First-principles data

Q: What does MVS give for tetragonal BiAg₃Se₄ [I4̄2m, No. 121] ((001) plane strained biaxially by +2.4%)?
A: The computed band-gap energy is 0.00 eV.

Task: estimate the HISS result for W3Co2Al3 [P-62m] (-2.4% biaxial strain in the (11-20) plane).
Answer: computed band-gap energy 0.00 eV

Task: estimate the B3LYP result for Sr2CaBi2 [Cmc21].
Answer: computed smallest valence-to-conduction band gap at the same k-point 1.286 eV

Task: estimate the GGA-PBEsol result for rhombohedral Sc₂SbBi [R3̄m, No. 166].
Answer: mean atomic volume 25.3 Å3/atom

Task: estimate the rSCAN result for cubic GaCo₂Ge [Fm3̄m, No. 225].
Answer: electronic DOS in a window of about ±0.2 eV centered on the Fermi energy 0.330 states/eV per atom, average Fermi velocity 6.141 10⁵ m/s, near-E_F spin polarization 21.59 % and maximum local spin moment 0.797 μ_B

Task: estimate the GGA-PBEsol result for Mg4Pd3Cu [R-3m].
Answer: lowest q = 0 optical phonon frequency ν_opt (minus sign if imaginary) 84.17 cm⁻¹

Task: estimate the MGGAC result for hexagonal Zn₅Er [P6/mmm, No. 191].
Answer: magnetization M 0.50 Bohr magnetons per atom

Q: What does HSE give for Cu3FeSe2S2 [Cmm2]?
A: The mean atomic volume is 20.8 Å3/atom.

Q: What does r2SCAN+SOC give for hexagonal Mg₆FeGe₂ [P6̄2m, No. 189]?
A: The magnetization M is 0.21 Bohr magnetons per atom.

Q: What does PET-OMat-S (machine-learned potential) give for Ag2PdSn [P3m1]?
A: The elastic tensor component C44 is 20.41 GPa, the Poisson's ratio (Hill) is 0.409, the longitudinal wave velocity of the polycrystalline aggregate is 3.184 km s⁻¹, the transverse sound velocity v_t of the polycrystalline aggregate is 1.246 km s⁻¹ and the θ_D from elastic constants is 157.0 K.

Q: What does MS1 give for cubic OsLiCs₂C₆N₆ [Fm3̄m, No. 225]?
A: The formation enthalpy is -0.17 eV per atom.

In experiments on PbPd2Sc (Fm-3m), a = 6.63 Å (powder X-ray diffraction).
Task: estimate the r²SCAN result for Heusler PbPd₂Sc.
Answer: unit-cell edge length a 6.647 Å, crystal density 10.52 g/cm³ and mean nearest-neighbour distance 2.878 Å

Task: estimate the HSE result for orthorhombic CaCd₃O₄ [Cmmm, No. 65] ((001) plane strained biaxially by +1%).
Answer: computed band-gap energy 1.54 eV

Q: What does CHGNet 0.3.0 (machine-learned potential) give for Cs3Rb2CuBiSb [R3m] (at 4 GPa)?
A: The mean atomic volume is 34.5 Å3/atom.

Q: What does PBEsol+U give for tetragonal Ta₂ZnTiLa₂O₂ [P4̄m2, No. 115]?
A: The electronic DOS in a window of about ±0.2 eV centered on the Fermi energy is 1.373 states/eV per atom.

Q: What does HISS give for monoclinic Si₂H₈NO₂P [P2₁/c, No. 14]?
A: The computed band-gap energy is 4.86 eV.

Task: estimate the r2SCAN+rVV10 result for monoclinic ordered PtS₁.₂₅Te₀.₇₅ [Pm, No. 6].
Answer: electronic DOS in a window of about ±0.4 eV centered on the Fermi energy 0.244 states/eV per atom

Task: estimate the r²SCAN result for Pt2Mo-type VNi2 [Immm] (+4.5% shear strain between [010] and [100]).
Answer: electronic DOS in a window of about ±0.2 eV centered on the Fermi energy 0.818 states/eV per atom, average Fermi velocity 3.626 10⁵ m/s, strain energy per atom 10.11 meV per atom and shearing stress 6.471 GPa

Q: What does LDA give for cubic PbPd₇ [Fm3̄m, No. 225] (under 2 GPa pressure)?
A: The computed band-gap energy is 0.00 eV.

Q: What does DD-RSH-CAM give for cubic GaYO₃ [Pm3̄m, No. 221] (constrained to the LaGaO₃ lattice)?
A: The computed smallest valence-to-conduction band gap at the same k-point is 5.764 eV.

Q: What does LDA give for tetragonal ordered CoNiGe₀.₅Si₀.₅ [P4mm, No. 99] (remark: doubtful: it includes the strain energy of another functional's geometry)?
A: The formation enthalpy is -0.34 eV per atom.

Task: estimate the evGW@r2SCAN result for rhombohedral AlIn₆As₇ [R3m, No. 160].
Answer: computed smallest valence-to-conduction band gap at the same k-point 0.659 eV

Q: What does GGA-PBEsol give for orthorhombic KNaSe [Cmme, No. 67]?
A: The formation enthalpy is -0.89 eV per atom.

Q: What does HSE give for monoclinic FeTaScGe₂ [C2/m, No. 12]?
A: The electronic DOS in a window of about ±0.2 eV centered on the Fermi energy is 0.181 states/eV per atom.